Computed values

We ran HSE12s on ordered Cd0.5Zn1.5AuAg3 (C2/m) and found that its volume is 17.3 Å³/atom. When α-Ti is calculated with LDA, the volume is 16.2 Å³/atom. As measured, it has a volume of 17.64 Å³/atom (diffraction). When HfSe2 (R-3m) (at 1 GPa) is calculated with rev-vdW-DF2, the volume is 24.8 Å³/atom. We ran TM on ordered Ca2LaAl0.5In0.5O (I4/mmm) and found that its volume is 23.7 Å³/atom. We ran optB88-vdW on Al1 In1 La1 Sr1 (P4mm) and found that its volume is 30.4 Å³/atom. When AgNiSn (P42/mmc) is calculated with PET-OMat-S (machine-learned potential), the volume is 18.6 Å³/atom. When Mo1 Rh2 Ru4 Ta1 (P4/mmm) is calculated with LDA, the volume is 13.8 Å³/atom. When Pt1 Sn8 Zn3 (Pm-3m) is calculated with MS1, the volume is 24.0 Å³/atom. We ran PBEsol on CaZrO3 (R3c) and found that its volume is 13.1 Å³/atom. When CaZrO3 (Pm-3m) is measured, the volume is 12.99 Å³/atom (diffraction). When Br2 Fr1 K1 Na1 O1 Rb1 (Imm2) is calculated with PBEsol, the volume is 31.9 Å³/atom. We ran WC on Ge1 Mg3 S4 (I-42m) and found that its volume is 23.7 Å³/atom. We ran GAM on As1 La2 O2 Sb1 Zn2 (P4mm) (+0.8% isotropic strain within the (001) plane) and found that its volume is 21.7 Å³/atom. When S2 Sb1 (C2/m) (+1% isotropic strain within the (001) plane) is calculated with optB86b-vdW, the volume is 23.4 Å³/atom. We ran r²SCAN on ScBi2SbS6 (P1) (+1.2% uniaxial strain along [001]) and found that its volume is 26.6 Å³/atom. We ran PBEsol on Ba1 Pt1 Sn3 (I4mm) and found that its volume is 26.4 Å³/atom. When Cd4 Hg2 S3 Te3 (Cm) is calculated with HISS, the volume is 29.7 Å³/atom.